WCo3Al2 (P4/mmm), +0.75% isotropic strain within the (001) plane
functional: MS-PBEl
mean atomic volume: 12 Å³/atom

PtGaGe (F-43m)
functional: r2SCAN
mean atomic volume: 18 Å³/atom

CuAl2PSe2 (I-4m2)
functional: vdW-DF2
mean atomic volume: 24 Å³/atom

FeBe3 (P4/mmm), under uniaxial strain of +0.8% in the [110] direction
functional: HSE06
remark: not the ground state; doubtful: it relaxed to a cell whose proportions differ from the given one's by over 8%
mean atomic volume: 9 Å³/atom

Mg3Hf3NiPd5 (Cmm2), at 4 GPa
functional: PBEsol
mean atomic volume: 16 Å³/atom

AuInTe2 (P-4m2)
functional: r2SCAN
mean atomic volume: 33 Å³/atom

Sc4S7O (Cm)
functional: PBEsol
mean atomic volume: 18 Å³/atom

In2Ga2PSb3 (Cm), at 3 GPa
functional: BLYP
mean atomic volume: 31 Å³/atom

HfTaAu (P4/nmm)
functional: PBEsol
mean atomic volume: 18 Å³/atom

CaMgNb2B8 (Immm)
functional: BEEF-vdW
mean atomic volume: 10 Å³/atom

AlNbO4 (Pnc2)
functional: SevenNet-0 (machine-learned potential)
mean atomic volume: 10 Å³/atom

BeHgS2 (Pmn2_1)
functional: r2SCAN
mean atomic volume: 19 Å³/atom

Pt2AuHg3 (P4/mmm), at 3 GPa
functional: HSE06
mean atomic volume: 18 Å³/atom

ZrNbTi2Si4 (Pm)
functional: r2SCAN
mean atomic volume: 16 Å³/atom

NaGaSTe (Cc)
functional: r2SCAN
mean atomic volume: 28 Å³/atom

AgPd3Al3 (Imm2)
functional: PBEsol
mean atomic volume: 15 Å³/atom

In2ZnSnN4 (Pm)
functional: r2SCAN
mean atomic volume: 15 Å³/atom

TiSi3C4 (Amm2)
functional: PBEsol
mean atomic volume: 11 Å³/atom

Y2Rh4AlGa3 (Amm2)
functional: PET-MAD-S 1.6 (machine-learned potential)
mean atomic volume: 18 Å³/atom

LiVF6 (C2/m), under uniaxial strain of -1.2% in the [001] direction
functional: r2SCAN+D3(BJ)
mean atomic volume: 12 Å³/atom

C15 TaV2, under uniaxial strain of -1% in the [110] direction
functional: r2SCAN+SOC
mean atomic volume: 15 Å³/atom
measured: unstrained TaV2 (Fd-3m): volume = 15.29 Å³/atom (diffraction)

NiPtF6 (R-3), +0.75% biaxial strain in the (10-10) plane
functional: HSE06
mean atomic volume: 13 Å³/atom
measured: unstrained NiPtF6 (R-3): volume = 12.00 Å³/atom (diffraction)

MgSc3Ru2 (P4/mmm)
functional: OFR2
mean atomic volume: 19 Å³/atom

InAl3Se4 (P6_3mc), at 3 GPa
functional: r2SCAN+D3(BJ)
mean atomic volume: 24 Å³/atom

Sr2Ni3 (P-3m1)
functional: PBEsol
mean atomic volume: 24 Å³/atom

Cd3SnSeTe3 (R3m)
functional: r2SCAN+D3(BJ)
mean atomic volume: 35 Å³/atom

MoVRuC (P-3m1)
functional: r2SCAN
mean atomic volume: 12 Å³/atom

VCo2Zn (P4/mmm)
functional: PBEsol
mean atomic volume: 11 Å³/atom

BaSr2ZnSi2O8 (P-3m1), -2.25% isotropic strain within the (11-20) plane
functional: rigid-ion Morse (force field)
mean atomic volume: 13 Å³/atom

Cu2ZnGeSe2S2 (C2)
functional: r2SCAN+rVV10
mean atomic volume: 20 Å³/atom

In2TeS4 (C2/m), -0.75% isotropic strain within the (001) plane
functional: r2SCAN+D3(BJ)
mean atomic volume: 26 Å³/atom

Cs3RbPd2TeSe3 (P1)
functional: r2SCAN
mean atomic volume: 34 Å³/atom